PbFCl-type SrFCl, -1.2% biaxial strain in the (001) plane
functional: r2SCAN meta-GGA
computed band gap: 6.52 eV

tetragonal Hf2ZrBa3O9 in P4/mmm
functional: PBE0@PBE
computed band gap: 5.97 eV

rhombohedral sodium metaphosphate in R-3c
functional: HSE06@PBE
computed band gap: 5.54 eV

tetragonal aluminum tantalate in P-4m2, at 4.5 GPa
functional: HSE06@PBE
computed band gap: 5.09 eV

InGaAl2Sb4 in P-42m
functional: HSE06@PBE
computed band gap: 0.75 eV

cubic LaAlO3 in Pm-3m, +1% biaxial strain in the (001) plane
functional: DFT (PBEsol)
computed band gap: 3.27 eV
experiment: unstrained LaAlO3 (amorphous): band gap 5.6 eV

rhombohedral cadmium metastannate in R32
functional: RPBE
computed band gap: 0.58 eV
experiment: CdSnO3 (Pnma): band gap 3.0 eV (powder)

orthorhombic Mo3WN2 in Imm2
functional: DFT (PBE)
computed band gap: 0.00 eV

trigonal Zn2SSe in P3m1
functional: HSE03
computed band gap: 2.53 eV

Ba2ZnWO6 in Fm-3m
functional: HSE06@PBE
computed band gap: 4.83 eV

orthorhombic Cu2Mg2SiGeO8 in Imm2, +3.6% biaxial strain in the (100) plane
functional: DFT (PBEsol)
computed band gap: 0.00 eV

rock-salt CsCl in Fm-3m
functional: HSE06@PBE
computed band gap: 6.29 eV
experiment: CsCl (CsCl type, Pm-3m): band gap 8.3 eV (mostly low-temperature values)

BiScN2 in C2/m
functional: DFT-LDA
computed band gap: 0.40 eV

trigonal VMoSSe3 in P3m1, -1% biaxial strain in the (0001) plane
functional: r²SCAN+rVV10
computed band gap: 0.00 eV

trigonal W2S3Se in P3m1
functional: PBEsol0
computed band gap: 1.95 eV

monoclinic Ge5Si9 in C2
functional: HSE06@PBE
computed band gap: 1.10 eV